Computed values

crystal  space group  method  volume [Å³ per atom]  experimental value
Cs2PbBrI3  #71  MACE-MPA-0 (machine-learned potential)  53.3  -
SrCa2Te3  #71  PET-OMat-S+D3(BJ) (machine-learned potential)  32.9  -
Ruddlesden–Popper NaLaTiO4  -  HSE06  13.2  -
CuIn3P2S2  #115  PBEsol  23.0  -
HfSn3S4Se4  #8  MACE-MPA-0+D3(BJ) (machine-learned potential)  23.5  -
CoNi2Cu2  #5  EAM (force field)  11.3  -
TiSn3S8  #10  r2SCAN+D3(BJ)  22.1  -
ScCoPdAl  F-43m  PBEsol  14.3  -
Ni4Cu  #139  PBEsol  10.5  -
ordered Ba1.5Ca0.5ZnNSb  #6  MACE-MPA-0 (machine-learned potential)  27.3  -
MoCuAl4  P4/mmm  r2SCAN  17.0  -
ordered LuAl0.75Ga0.25C  #8  HSE06  15.4  -
Ti4CoNiAl5  Pm  PBEsol  15.1  -
RbSe  P-62m  r2SCAN  39.4  -
Sr2YS3  #164  r2SCAN+D3(BJ)  24.5  -
In5NAsP2Sb  #6  PET-OMAD-S (machine-learned potential)  25.4  -
MgSc4PtCu2  #166  r2SCAN  18.5  -
ordered BaSe0.25Te0.75  #65  AM05  40.9  -
PtPdZn4  #12  r2SCAN  14.0  -
Cd2GeTe4  I-42m  PET-MAD-S 1.6 (machine-learned potential)  35.4  -
ordered TlAl0.5Ga0.5Se2  #121  PBEsol  25.2  -
MgCd3SeTe3  P3m1  HSE06  33.3  -
LiPtPd2  #65  r2SCAN-L  14.5  -
Zr4CuAu3AlGa3  R3m  r2SCAN+SOC  19.8  -
ordered Ba0.25Ca0.75ZnSn  #12  PET-OMat-S (machine-learned potential)  26.8  -
Ba8Ir4Al3Ga  R3m  r2SCAN  37.4  -
ordered RbTl2Ta0.5Nb0.5Se4  #111  PBEsol  31.3  -
CsO4Br  #141  PBEsol  20.0  volume 20.42 Å³/atom (diffraction)
rubidium germyl (RbGeH3)  #11  r2SCAN  18.9  -
EuMgAl3  #22  PBEsol  21.8  -
La7Ac  #225  MACE-MPA-0 (machine-learned potential)  37.9  -
Ni7PtAl4  #6  PBEsol  11.7  -